First-principles data

## InAl2P3 [Immm]
PET-OMAD-S (machine-learned potential) results
lowest zone-center optical phonon frequency (negative if imaginary): 72.68 1/cm

## NiAuIn [Imma], +1% uniaxial strain along [010]
r2SCAN meta-GGA results
remark: without LO-TO splitting
highest-frequency Γ mode without LO–TO splitting: 246 1/cm

## Cs2ZnF5 [P4/mmm]
MACE-MPA-0 (machine-learned potential) results
lowest zone-center optical phonon frequency (negative if imaginary): -57.98 1/cm

## Cu2Sb [P4/nmm]
r2SCAN meta-GGA results
average volume per atom: 16.2 Å³ per atom
experimental value: volume = 16.28 Å³/atom (diffraction)

## MgCu2GeTe4 [I-42m], P = 2 GPa
r2SCAN meta-GGA results
average volume per atom: 27.4 Å³ per atom

## pyrite-type SiN2, +2% uniaxial deformation along [111]
N12 results
lowest zone-center optical phonon frequency (negative if imaginary): 411.2 1/cm
average high-frequency dielectric constant: 5.457
zero-frequency electronic refractive index (directional average): 2.336
refractive index difference ne − no: 0.030

## Pb2GeSi7 [Imm2]
DFT (PBEsol) results
ΔHf: 0.24 eV/atom

## HfScInAl [I4/mmm]
DFT (PBEsol) results
lowest zone-center optical phonon frequency (negative if imaginary): 96.14 1/cm

## Y5AlSb6 [R3]
r2SCAN meta-GGA results
average DOS within approximately ±0.4 eV of the Fermi level: 0.154 states/eV per atom

## Zr2RuPd [Fm-3m]
DFT (PBEsol) results
lowest zone-center optical phonon frequency (negative if imaginary): 108.5 1/cm

## Na2SnGeCl6 [R3]
HSE06+BSE results
binding energy Eb of the lowest-energy direct exciton: 1.097 eV
lowest optically allowed excitonic transition energy: 3.629 eV
n(589 nm) with excitonic effects: 2.017

## PdGe [P213]
DFT (PBEsol) results
remark: doubtful: the average over energy may be far from the value at the Fermi level itself, and can even change the other way
average DOS within approximately ±0.2 eV of the Fermi level: 0.301 states/eV per atom